Formula & Symmetry & Case & Method & Result & experiment \\
\hline
Ag3PO4 (silver phosphate) & #215 & - & r²SCAN & onset of strong absorption (10 per μm) 4.004 eV; reflectance at 589 nm 11.98 %; refractive index at 589 nm 2.034; extinction coefficient at 589 nm 0.195; refractive index at 193 nm 1.883; extinction coefficient at 193 nm 0.681 & Ag3PO4 (P-43n): refractive index 1.975 (powder, at 589 nm, grain immersion in index oils) \\
CuAuSr2P2 & #187 & - & HSE & lowest optical phonon at the zone centre (negative if imaginary) 74.30 cm⁻¹ & - \\
ordered Cd0.5Hg0.25Zn0.25Te & #6 & - & Stillinger-Weber (force field) & lowest optical phonon at the zone centre (negative if imaginary) 47.62 cm⁻¹ & - \\
KNaBeGeCl6 & R3 & +2% biaxial strain in the (0001) plane, other dimensions held & HSE & calculated band gap 5.30 eV & - \\
AlAu2Ti & #123 & - & GGA-PBEsol & calculated band gap 0.00 eV & - \\
FeCo3Ni & Pmm2 & on the lattice of IrCo3Ni & GGA-PBEsol & mean distance to the nearest neighbour 2.463 Å; mean distance from the Fe site to its 12 nearest neighbours 2.522 Å & - \\
AlCo3Nb2 & #123 & - & DFT-LDA & density of states within about 0.2 eV of the Fermi level 0.895 states/eV per atom & - \\
HfCs2F4I2 & #139 & - & HSE & calculated band gap 5.63 eV & - \\